With GGA-PBE, we obtain for Ga-site Cd (site 3 of 3) in trigonal ordered In0.5Ga0.5N in P3m1 (substitution level 1/9) a lattice parameter a of 3.421 Å, a lattice constant c of 16.77 Å, an average of the 4 shortest interatomic distances from the doping site of 2.277 Å and a change in average atomic volume of 1.880 %.
Calculations on a (110) slab of cubic Cu2Co in Fm-3m (7.8 Å slab) with MEAM (force field) yield a surface energy of 0.9 J/m2.
With GGA-PBEsol, we obtain for monoclinic AgY2KO4 in C2/m a min. optical phonon freq. at Γ (imag. as negative) of -32.40 cm⁻¹.
With HSE06 hybrid DFT, we obtain for an atomically thin sheet of rhombohedral Sb2SeTe2 in R3m (layer count 1) a calculated energy band gap of 1.1 eV. As measured, bulk Sb2SeTe2 (alloy, R-3m) has a band gap of 0.42 eV (98 K, FTIR).